With PBEsol, we obtain for a Pb$_4$SnSe$_4$Te(010) slab (Cm) (8.7 Å slab) a calculated smallest direct gap of 0.809 eV. As measured, bulk Pb4SnSe4Te (alloy, Fm-3m) has a band gap of 0.14 eV (300 K, handbook value).
Calculations on a CdZn$_4$Se$_4$Te(11-20) slab (R3m) (8.2 Å slab) with HISS+SOC yield an electron affinity of 3.5 eV.